According to r²SCAN+rVV10, CdPbBaO2Br2 in Cm has an E_f of -1.90 eV per atom. According to HSE, AlB2P2As in Imm2 ((100)-plane biaxial strain: +0.5%) has a distance from P to its farthest first-shell neighbor of 2.048 angstrom and an out-of-plane strain ε_⊥ for the (100) orientation of -0.182 %. At the PBEsol+SOC level, CrSiTe3 in R-3 (+2.4% uniaxial strain parallel to [1-100]) shows a magnetic moment per atom of 0.60 μ_B/atom. Experimentally, unstrained CrSiTe3 (R-3) has a saturation moment per atom of 0.572 μB (single crystal, 2 K, SQUID magnetometry). According to r²SCAN+D3(BJ)-ATM, CdCa2O3 in Immm has a V/N of 14.2 Å³ per atom. At the HISS level, LuRb3BrCl5 in P1 shows a theoretical E_g (direct) of 6.622 eV. At the r²SCANh level, ordered Mg0.5Zn0.5Te in Pmc21 ((100)-plane biaxial strain: +1.2%) shows a theoretical VBM–CBM gap of 2.60 eV. According to LDA, ordered Sn0.25Si0.75 in Pmmn ((010)-plane biaxial strain: -2.25%) has a frequency of the lowest Γ-point optical mode (negative values denote imaginary frequencies) of 68.09 cm-1. At the MACE-MPA-0 (machine-learned potential) level, Ag3Cu5 in Amm2 shows a frequency of the lowest Γ-point optical mode (negative values denote imaginary frequencies) of 50.97 cm-1.